{"formula": "ZrIrSn", "sg": "P-62c", "xc": "LAK", "volume [Å³ per atom]": 19.9, "measured": "ZrIrSn (P-62m): volume = 18.88 Å³/atom (diffraction)"}
{"formula": "Nd10OSe14", "sg": "I41/acd", "xc": "revTPSS", "volume [Å³ per atom]": 25.3, "measured": "volume = 25.10 Å³/atom (293 K, diffraction)"}
{"formula": "Zn3In2S6", "sg": "P3m1", "xc": "rev-vdW-DF2", "volume [Å³ per atom]": 21.7, "measured": "volume = 22.29 Å³/atom (diffraction)"}
{"formula": "AlB2-type TiB2", "xc": "PET-OMATPES (a learned potential that was trained on r²SCAN), at its own relaxed structure and not DFT's", "volume [Å³ per atom]": 8.5, "measured": "volume = 8.59 Å³/atom (diffraction)"}
{"formula": "BaLa2In2S7", "sg": "Pbam", "xc": "B3LYP", "volume [Å³ per atom]": 26.1}
{"formula": "L12 Pd3Sn", "xc": "HSE06 hybrid DFT", "volume [Å³ per atom]": 16.0, "measured": "volume = 15.61 Å³/atom (diffraction)"}
{"formula": "Bi7O5F11", "sg": "C2", "xc": "AM05", "volume [Å³ per atom]": 15.1, "measured": "volume = 14.85 Å³/atom (293 K, diffraction)"}
{"formula": "γ-Ni2SiO4", "xc": "HSE06 hybrid DFT", "volume [Å³ per atom]": 9.3, "measured": "volume = 9.30 Å³/atom (296 K, diffraction)"}